Simulation summary

α-Zn3P2 (P42/nmc), -1% biaxial strain in the (001) plane
functional: revPBE0
calculated lowest direct bandgap: 1.831 eV
measured: unstrained Zn3P2 (P42/nmc): band gap = 1.5 eV

rhombohedral NiPtSi2Ti2 (R3m, no. 160), +1.2% [11-20] uniaxial strain
functional: r2SCAN meta-GGA
volume per atom: 15.6 Å³/atom

tetragonal ILuO (P4/nmm, no. 129)
functional: HSE06+D3(BJ)
volume per atom: 21.7 Å³/atom
measured: volume = 22.80 Å³/atom (293 K, diffraction)

tetragonal Al2Co2Y (I4/mmm, no. 139)
functional: vdW-DF-cx
volume per atom: 15.7 Å³/atom

Mn4Fe2PtNi3 (P4mm)
functional: r2SCAN meta-GGA
remark: doubtful: it relaxed to a cell whose proportions differ from the given one's by over 8%
total magnetic moment per atom: 2.34 Bohr magnetons per atom

ferroelectric LiNbO3
functional: r2SCAN meta-GGA
calculated lowest direct bandgap: 4.059 eV
measured: smallest direct gap = 4.0 eV (single crystal, 298 K, direct transition)

tetragonal AuTiZn2 (P4/mmm, no. 123)
functional: DFT-LDA
volume per atom: 14.8 Å³/atom

triclinic Ag2B2S3Se (P1, no. 1), P1 ordering, 42% unlike pairs
functional: PET-OMat-S+D3(BJ) (machine-learned potential)
transverse elastic wave velocity in the polycrystal: 2.228 km/s
Debye temperature ΘD from the average sound velocity: 294.4 K

rhombohedral S2Ta (R-3m, no. 166), 4 GPa
functional: DFT-LDA
density of states N(E) averaged over approximately EF ± 0.2 eV: 0.447 states/eV per atom
Fermi-surface average of vF: 5.816 10⁵ m/s

orthorhombic ordered Ta0.5Nb0.5Mo (Pmmm, no. 47), (010)-plane biaxial strain: -3%
functional: WC
density of states N(E) averaged over approximately EF ± 0.2 eV: 0.660 states/eV per atom
Fermi-surface average of vF: 6.980 10⁵ m/s

tetragonal As3GeHf2 (P-4m2, no. 115)
functional: r2SCAN meta-GGA
volume per atom: 18.6 Å³/atom

orthorhombic AuBrS2 (C2221, no. 20)
functional: SCAN+rVV10
ΔHf: -0.22 eV per atom

PtTa2S4Se2 (C2/m), -1.2% uniaxial strain along [010]
functional: rev-vdW-DF2
volume per atom: 20.0 Å³/atom

triclinic C14H8Fe2N6O4S4 (P-1, no. 2), 6 GPa
functional: HSE06+D3
total magnetic moment per atom: 0.05 Bohr magnetons per atom

trigonal PbS6Sr5 (P-31m, no. 162)
functional: DFT (PBEsol)
Debye temperature ΘD from the average sound velocity: 290.6 K

tetragonal Ga2HfZn (P4/mmm, no. 123)
functional: DFT (PBEsol)
volume per atom: 16.1 Å³/atom